When fluorite-type SrCl2 in Fm-3m is calculated with GGA-PBEsol, the volume is 27.5 Å³ per atom. Experiment gives SrCl2 (Fm-3m) a volume of 28.30 Å³/atom (diffraction).
We ran HSE06+D3 on IrSe2 in Pnma and found that its lattice constant a is 20.646 Å, its lattice constant b is 3.714 Å and its lattice constant c is 5.865 Å. Experiment gives IrSe2 (Pnma) a = 20.94, b = 3.74, c = 5.93 Å (diffraction, on the paper's own axes).
We ran r2SCAN+rVV10 on A15 Zr3Au in Pm-3n and found that its volume is 20.7 Å³ per atom. Experimentally, it has a volume of 20.64 Å³/atom (diffraction).
When infinite-layer LaNiO2 is calculated with LAK, the spin moment of Ni is 1.19 μB.